Computed values

hexagonal Gd3Ag3GeSi2 (space group P-62m)
functional: hybrid DFT (HSE06)
calculated E_gap: 0.00 eV

orthorhombic Sc2InN (scandium indium nitride) (space group Cmcm)
functional: DFT (r2SCAN)
intensity reflection coefficient at 450 nm: 44 %
intensity reflection coefficient at 550 nm: 43 %
intensity reflection coefficient at 633 nm: 45 %
intensity reflection coefficient at 650 nm: 46 %

hexagonal intermetallic LaCuZn4 (space group P-6m2)
functional: DFT (r2SCAN)
abs(C_Q) for Cu: 14.7 MHz
frequency of the uppermost Cu NQR line: 7.33 MHz

monoclinic Cu2HgGeTe2Se2 (space group C2)
functional: r2SCAN+rVV10
compression modulus: 60 GPa

Pd6AgAu5 (space group Cmmm)
functional: DFT (r2SCAN)
Pd 4d PDOS per atom integrated over occupied states: 9.4
occupied Pd 4d band center relative to the Fermi level: -1.92 eV
Ag 4d PDOS per atom integrated over occupied states: 9.8
occupied Ag 4d band center relative to the Fermi level: -3.90 eV
Au 5d PDOS per atom integrated over occupied states: 9.7
occupied Au 5d band center relative to the Fermi level: -3.68 eV

monoclinic intermetallic Sr2Pt2In (space group C2/c)
functional: DFT (r2SCAN)
heat of formation: -0.92 eV per atom

cubic intermetallic Cu4InSn (space group F-43m)
functional: DFT (r2SCAN)
heat of formation: 0.04 eV per atom

monoclinic copper germanium sulfide
functional: DFT (r2SCAN)
Cu 3d PDOS per atom integrated over occupied states: 9.7
band center ε_3d − E_VBM of occupied Cu states: -2.20 eV
Ge 4s PDOS per atom integrated over occupied states: 1.3
band center ε_4s − E_VBM of occupied Ge states: -10.87 eV
Ge 4p PDOS per atom integrated over occupied states: 2.2
S 3p PDOS per atom integrated over occupied states: 4.7

CrNb2Se6 (space group P-1)
functional: r2SCAN+rVV10
G: 19.2 GPa
E: 48.4 GPa
Poisson ratio (ν): 0.26
mass density: 5.78 g/cm³
bulk modulus: 30.4 GPa
A_U: 4.6

monoclinic KBaCuH4 (potassium barium copper hydride) (space group P21/m)
functional: r2SCAN shifted to the HSE06 gap
direct absorption edge (α = 1 μm⁻¹): 3.40 eV
calculated onset energy in excess of the band gap E_g: 0.31 eV
direct absorption edge (α = 10 μm⁻¹): 3.61 eV
α_dir(589 nm): 0.00 per μm
ideal solar cell efficiency for a 0.5 μm thick absorber with direct absorption only: 1.5 %

tetragonal intermetallic Sr2AgAu3Zn4 (space group P-4m2)
functional: DFT (r2SCAN)
ħω_p: 5.15 eV
r.m.s. Fermi speed: 7.18 ×10⁵ m/s
bulk resistivity × electron mean free path: 14.1 ×10⁻¹⁶ Ω m²
ω_p,min: 4.19 eV
maximum plasma energy ħω_p: 5.57 eV
ρ_0λ along the best axis: 11.7 ×10⁻¹⁶ Ω m²

C10H14N4O4S (space group Fdd2)
functional: r2SCAN+rVV10
distance to the convex hull: 149 meV/atom
E_coh: 4.71 eV per atom
mass density: 1.53 g/cm³

tetragonal intermetallic Pd12AlBi3 (space group P4/mmm)
functional: DFT (r2SCAN)
shortest Pd–Al distance: 2.72 Å
Pd–Pd nearest-neighbor distance: 2.72 Å
shortest Pd–Bi distance: 2.87 Å

monoclinic CsTi5Te8 (cesium titanium telluride) (space group C2/m)
functional: hybrid DFT (HSE06)
calculated E_gap: 0.08 eV

monoclinic Tl2LaPuS4 (thallium lanthanum plutonium sulfide) (space group P2/m)
functional: r2SCAN+rVV10
m* of holes at 12° from the a-axis: 12 m0
b-axis hole effective mass: 19 m0
hole effective mass at 12 degrees from the direction perpendicular to the ab plane: 38 m0

tetragonal intermetallic LaMgCoAl2 (space group P4/mmm)
functional: DFT (r2SCAN)
heat of formation: -0.32 eV per atom

orthorhombic intermetallic TiTaNi (space group Fmmm)
functional: DFT (r2SCAN)
average Bader charge of Ti: 1.20 e
average Bader charge of Ta: 0.15 e
average Bader charge of Ni: -1.35 e

Na2TiO3 (space group C2/c)
functional: DFT (r2SCAN)
B/G: 2.15
longitudinal sound velocity: 6.49 km/s
S-wave velocity V_S: 3.48 km/s
average speed of sound: 3.89 km/s
Debye temperature T_D: 489 K
minimum phonon thermal conductivity: 1.3 W/(m K)

orthorhombic intermetallic HfIrPt (space group Cmcm)
functional: DFT (r2SCAN)
shortest Hf–Pt distance: 2.63 Å
Ir–Ir nearest-neighbor distance: 2.74 Å

cubic SrAg4F12 (strontium silver fluoride) (space group Im-3m)
functional: DFT (r2SCAN)
Bader volume averaged over Ag sites: 13.8 Å³
Bader volume averaged over Sr sites: 16.5 Å³
Bader volume averaged over F sites: 14.8 Å³

tetragonal intermetallic SrCo2Ga2 (space group I4/mmm)
functional: DFT (r2SCAN)
L* (CIELAB colour): 77
a* (CIELAB colour): -1
b*: 2
chroma C*: 2

monoclinic ordered CuBr1.5Cl0.5 (space group C2/m)
functional: r2SCAN+U+rVV10
net magnetization: 0.00 μB/atom

hexagonal Li2PtSi3 (lithium platinum silicide) (space group P63/mmc)
functional: DFT (r2SCAN)
σ_abs/V for a small spherical nanoparticle in water at λ = 400–700 nm: 9.2 μm²/μm³
σ_abs/V for a small spherical nanoparticle in water at λ = 700–1350 nm: 1.6 μm²/μm³

monoclinic YSc3Se6 (yttrium scandium selenide) (space group P21/m)
functional: DFT (r2SCAN)
elastic constant C44: 42.7 GPa
elastic constant C55: 29.3 GPa
elastic constant C66: 26.2 GPa
elastic constant C15: 7.9 GPa
elastic constant C25: -0.3 GPa
elastic constant C35: -4.8 GPa

tetragonal intermetallic Au5Zn4Sn (space group P4/mmm)
functional: DFT (r2SCAN)
main component V_zz of the EFG tensor at Sn: 1.77 ×10²¹ V/m²
EFG asymmetry (Sn): 0.00

monoclinic Cu2HgGeTeSe3 (space group Cm)
functional: r2SCAN+rVV10
electronic density of states at the Fermi level N(E_F): 0.011 per eV per atom

tetragonal La2YInN (lanthanum yttrium indium nitride) (space group P4/mmm)
functional: r2SCAN+rVV10
shortest Y–N distance: 2.42 Å
shortest La–N distance: 2.56 Å
shortest La–In distance: 3.52 Å

rhombohedral magnesium selenide (space group R3m)
functional: r2SCAN+rVV10
compression modulus: 51 GPa
experimental value: MgSe (Fm-3m): bulk modulus 62.8 GPa (powder, energy-dispersive X-ray diffraction under pressure)

monoclinic C16H10N4O5 (space group C2/c)
functional: r2SCAN+rVV10
m_h* at 2° from [101]: 1.9 m0
b-axis hole effective mass: 5.2 m0
effective mass of holes in the [10−1] direction: 6.8 m0

orthorhombic intermetallic ScPd3Au2 (space group Cmmm)
functional: DFT (r2SCAN)
elastic constant C11: 207 GPa
elastic constant C12: 128 GPa
elastic constant C13: 141 GPa
elastic constant C22: 216 GPa
elastic constant C23: 129 GPa
elastic constant C33: 214 GPa

Sc2Ir2Al (space group Immm)
functional: DFT (r2SCAN)
G: 50.2 GPa
E: 136 GPa
Poisson ratio (ν): 0.35
mass density: 9.41 g/cm³
bulk modulus: 151 GPa
A_U: 1.6

orthorhombic intermetallic VNiRuIr (space group Pmmm)
functional: DFT (r2SCAN)
shortest Ni–Ir distance: 2.58 Å
shortest V–Ru distance: 2.58 Å